DFT results

With DFT (PBEsol), we obtain for the TaNaO3(100) surface in Cmcm (7.2 Å thick film) an EA of 3.5 eV. Experimentally, LuCu2In (Fm-3m) has a volume of 17.24 Å³/atom (diffraction). With PET-OMat-S (machine-learned potential), we obtain for Heusler LuCu2In in Fm-3m an atomic volume of 17 Å³ per atom.